1. InP:Cd ([Cd] = 1×10¹⁶ cm⁻³, ε = +0.52%): VASP (r2SCAN) binding energy Eb 43.0 meV, root-mean-square radius 2.39 nm, freeze-out temperature 108 K
2. tetragonal GaRu2Ge in P4/mmm: r2SCAN theoretical density 10.59 g cm⁻³, decomposition energy (negative if stable) 8 meV atom⁻¹, cohesive energy (E_coh) 5.11 eV/atom, density of states at the Fermi level 0.46 per eV per atom
3. tetragonal Ag3Te2 in P4/nmm, element: Ag: r2SCAN theoretical energy gap Eg of the silver-filled host 0.00 eV
4. B-doped Mo Σ3(111) grain boundary: PBE work of separation 4.55 J/m^2, segregation energy E_seg -2.60 eV per solute, grain boundary embrittling potency -0.933 eV per solute, segregation energy of the most weakly bound segregant -2.60 eV
5. Ba2HfTiO6 in Fm-3m: HSE06 theoretical band gap Eg 3.99 eV [measured: BaHf0.5Ti0.5O3 (alloy, amorphous): optical gap = 4.6 eV (film, spectroscopic ellipsometry)]
6. monoclinic Mo2Hf3C4 in C2/m: PBEsol theoretical band gap Eg 0.00 eV
7. GaAs: GaAs with 3 As removed, in charge state −1, structure 63fc71: our DFT code (PBEsol) net change in energy since the start -0.08 eV
8. trigonal InBaGeH in P3m1: r2SCAN+rVV10 theoretical band gap Eg 0.00 eV
9. monoclinic Pt2LuBa in P2_1/m: r2SCAN theoretical density 11.72 g cm⁻³, decomposition energy (negative if stable) 45 meV atom⁻¹, cohesive energy (E_coh) 5.52 eV/atom, density of states at the Fermi level 0.46 per eV per atom
10. monoclinic USb2O6 in C2/m: r2SCAN+rVV10 ΔEf -2.29 eV/atom
11. monoclinic ferroelectric tin thiohypodiphosphate: HSE06 theoretical band gap Eg 2.58 eV
12. Y3Ni4Si4 in I4/mmm: r2SCAN net spin moment 0.11 μ_B/atom
13. CsBa2PdH5 in I4/mcm: r2SCAN net spin moment 0.00 μ_B/atom
14. CsCl-type GaRh (210) surface: r2SCAN E_vac − EF 4.59 eV
15. rhombohedral Gd3O4Br in R-3m: a learned potential, on slabs that it relaxed and DFT didn't mean surface energy γ of the equilibrium morphology (slabs relaxed by ML force field, not by DFT) 0.78 J/m^2, area fraction of the dominant facet family in the Wulff shape (MLIP-relaxed slabs, no DFT relaxation) 49 %, Wulff shape flatness (MLIP-relaxed slabs, no DFT relaxation) 1.49, elongation of the equilibrium crystal shape from slabs relaxed with a machine-learned potential rather than DFT 1, Wulff shape sphericity (MLIP-relaxed slabs, no DFT relaxation) 0.87
16. chalcopyrite zinc silicon arsenide: the study of doping limits (r2SCAN, against HSE06's band edges) p-type doping limit above the VBM -0.37 eV, CBM energy minus n-type Fermi-level pinning energy 0.43 eV
17. orthorhombic NaGe2N3 in Cmc2_1: HSE06 theoretical direct gap Eg^dir 0.77 eV
18. HfO2: the (−111) surface of monoclinic HfO2 with 3 O and 2 H added, structure 13740a: our DFT code (PBEsol) net change in energy since the start -1.28 eV
19. orthorhombic ZnCdSrF6 in Cmc2_1: r2SCAN theoretical direct gap Eg^dir 4.63 eV
20. trigonal CuYTe2 in P3m1: r2SCAN+rVV10 mean atomic volume 27.8 Å³/atom
21. hexagonal NaSiBO4 in P6_3: r2SCAN mean atomic volume 10.2 Å³/atom [measured: NaSiBO4 (P21/c): volume = 10.20 Å³/atom (diffraction)]
22. Li3O(OH) in Ima2: rev-vdW-DF2 ΔEf -1.76 eV/atom
23. half-Heusler PdMgSb (110) surface: r2SCAN+rVV10 E_vac − EF 4.51 eV
24. PaRuSi2 in Cmcm, (010) surface: RPBE energy of hydrogen adsorption with the revised Perdew–Burke–Ernzerhof (RPBE) functional -0.15 eV, adsorption energy of CO calculated with the RPBE functional -0.61 eV, energy of adsorption of H minus that of CO using the Hammer–Hansen–Nørskov revised PBE (RPBE) functional 0.46 eV